Computed values

Calculations on CsSe2O6 [Fd-3m] with MACE-MPA-0 (machine-learned potential) yield a shear modulus (Hill average) of 66.79 GPa, a Young's modulus (Hill average) of 163.8 GPa, an elastic constant C11 of 181.9 GPa, an elastic constant C12 of 58.56 GPa, an elastic constant C44 of 70.43 GPa and a Poisson's ratio (Hill average) of 0.226. Calculations on ScAlN2 [Cm] (on the lattice of GaAlN2) with GGA-PBE yield a computed band gap of 3.44 eV. With MACE-MPA-0 (machine-learned potential), we obtain for Mg2CuO3 [P-3m1] (remark: without LO-TO splitting) a top optical phonon of 513 cm⁻¹. Calculations on PTaO4 [Cmmm] with GGA-PBE yield a density of 6.763 g/cm³, a mean distance to the nearest neighbour of 2.005 Å, a lattice constant a of 6.593 Å, a lattice constant b of 6.752 Å, a lattice constant c of 3.044 Å and a mean distance from the P site to its 6 nearest neighbours of 2.011 Å. Calculations on calcite-type ZnCO3 ((10-10) in-plane biaxial strain of -1.5%) with PET-OMat-S (machine-learned potential) yield an energy relative to the unstrained cell of 2.838 meV/atom and a mean in-plane stress, positive in tension of -3.130 GPa. With DFT-LDA, we obtain for ZrO2 [Pca21] a computed band gap of 3.79 eV. As measured, ZrO2 (P21/c) has a band gap of 5.5 eV. With GGA-PBEsol, we obtain for a nanosheet of As2Se3 (under an in-plane biaxial strain of +2.4%) (remark: without LO-TO splitting) a top optical phonon of 288 cm⁻¹. With PET-MAD-S 1.6 (machine-learned potential), we obtain for PbGa [I-4m2] a volume of 26.0 Å³ per atom.